| Formula | Space group | Case | Theory | Remark | Result | measured |
|---|---|---|---|---|---|---|
| CoPd3 | Pm-3m | - | v2-sregTM | - | density of states within about 0.4 eV of the Fermi level 1.440 states/eV per atom; spin polarisation near the Fermi level -66.45 %; largest spin moment on one atom 2.134 μB | CoPd3 (alloy, Fm-3m): ordered moment 2 μB (for Co, neutron diffuse scattering) |
| ordered Ba0.5Sr0.5O4 | No. 5 | - | r2SCAN+D3(BJ)-ATM | - | density of states within about 0.4 eV of the Fermi level 1.020 states/eV per atom; energy of mixing from BaO4 and SrO4 in the C2/c structure 11.29 meV/atom | - |
| Lu3ScB8 | No. 191 | (11-20) in-plane biaxial strain of +1% | vdW-DF-cx | - | density of states within about 0.4 eV of the Fermi level 0.297 states/eV per atom | - |
| InBiO2 | No. 12 | - | hybrid DFT (HSE06) | - | density of states within about 0.4 eV of the Fermi level 0.132 states/eV per atom | - |
| Ca2PdPt3 | No. 166 | - | hybrid DFT (HSE06) | - | density of states within about 0.4 eV of the Fermi level 0.456 states/eV per atom | - |
| Ti3GaB | No. 63 | - | r2SCAN+SOC | - | density of states within about 0.4 eV of the Fermi level 0.710 states/eV per atom | - |
| MnFePt4Ni4 | No. 10 | - | DFT (PBEsol) | not the ground state | density of states within about 0.4 eV of the Fermi level 1.337 states/eV per atom; spin polarisation near the Fermi level -22.55 %; shear modulus (Hill average) 84.80 GPa; Young's modulus (Hill average) 225.4 GPa; highest zone-centre vibration of the computed cell 298.3 cm⁻¹; largest spin moment on one atom 3.022 μB | - |
| TaTiN2 | P31m | - | HISS | - | density of states within about 0.4 eV of the Fermi level 0.245 states/eV per atom | - |
| Ta3Au2 | No. 139 | - | r2SCAN+SOC | - | density of states within about 0.4 eV of the Fermi level 0.571 states/eV per atom | - |
| YLu3Zr2P6 | Amm2 | +1.5% biaxial strain in the (010) plane, other dimensions held | SOGGA | - | density of states within about 0.4 eV of the Fermi level 0.277 states/eV per atom | - |
| WSi2C3 | No. 186 | - | MS-PBEl | - | density of states within about 0.4 eV of the Fermi level 0.286 states/eV per atom | - |
| fluorite-type cobalt disilicide | No. 225 | - | LAK | doubtful | density of states within about 0.4 eV of the Fermi level 0.296 states/eV per atom | - |